Computed values

## calcium- and hafnium-codoped wurtzite AlN, with 8.33% and 8.33% of cation sites occupied, respectively, (0001) film, +2% biaxial strain, one Al$_{40}$Ca$_4$Hf$_4$N$_{48}$ SQS
r2SCAN meta-GGA results
remark: not checked against measurements
unit-cell dimension a: 3.271 Å
lattice constant c: 4.968 Å

## V2GaC in P63/mmc
r2SCAN meta-GGA results
length of lattice vector a: 2.917 Å
lattice parameter c: 12.786 Å
experiment: a = 2.937, c = 12.875 Å (295 K, powder XRD)

## rock-salt GaN co-doped with 4.17 at.% Ca and 4.17 at.% Ti (cation basis), unstressed, disorder represented by a single Ga$_{44}$Ca$_2$Ti$_2$N$_{48}$ quasirandom cell
r2SCAN+rVV10 results
remark: not checked against measurements
unit-cell dimension a: 4.243 Å

## polar orthorhombic ZrO$_2$ (space group 29) with a cation-site C fraction of 3.12%, unstressed, disorder represented by a single Zr$_{31}$CO$_{64}$ quasirandom cell
r2SCAN+rVV10 results
remark: not checked against measurements
unit-cell dimension a: 5.269 Å
lattice constant b: 5.066 Å
lattice constant c: 5.085 Å

## GaAs (gallium arsenide) in No. 216, held under 4 GPa hydrostatic compression
RPBE results
length of lattice vector a: 5.686 Å
experiment: GaAs (zincblende, F-43m) at ambient pressure: a = 5.653 Å (300 K)

## gadolinium-doped zinc blende Al$_{0.67}$Sc$_{0.33}$N, 2.08 at.% on the cation sublattice, unstressed, disorder represented by a single Al$_{31}$Sc$_{16}$GdN$_{48}$ quasirandom cell
r2SCAN meta-GGA results
remark: not checked against measurements
unit-cell dimension a: 4.557 Å

## strontium and tin co-doped zinc blende AlN, 16.7 at.% Sr and 16.7 at.% Sn on the cation sublattice, unstressed, disorder represented by a single Al$_{32}$Sr$_8$Sn$_8$N$_{48}$ quasirandom cell
DFT (PBEsol) results
remark: not checked against measurements
unit-cell dimension a: 4.648 Å

## Ru$_5$Si$_3$ (ruthenium silicide) in No. 55, lattice parameters ordered b > a > c
r2SCAN meta-GGA results
length of lattice vector a: 5.233 Å
lattice parameter b: 9.785 Å
lattice parameter c: 4.020 Å

## layered hexagonal (held flat) Al0.75Sc0.25N with Ca on 18.8% of the cation sites and compensating vacancies on 6.25% of the N sites, stress-free, one quasi-random Al27Sc12Ca9N45 cell
r2SCAN meta-GGA results
remark: not checked against measurements
unit-cell dimension a: 3.554 Å
lattice constant c: 4.380 Å

## intermetallic YHg in No. 221
DFT (PBEsol) results
length of lattice vector a: 3.666 Å
experiment: a = 3.68 Å (diffraction)

## yttrium-doped zinc blende GaN, 8.33 at.% on the cation sublattice, unstressed, disorder represented by a single Ga$_{44}$Y$_4$N$_{48}$ quasirandom cell
r2SCAN+rVV10 results
remark: not checked against measurements
unit-cell dimension a: 4.551 Å

## w-AlN:Sc with Sc at 33.3% of cation sites, (0001) film, +1% biaxial strain, one Al$_{32}$Sc$_{16}$N$_{48}$ SQS
DFT (PBEsol) results
remark: not checked against measurements
unit-cell dimension a: 3.301 Å
lattice constant c: 4.900 Å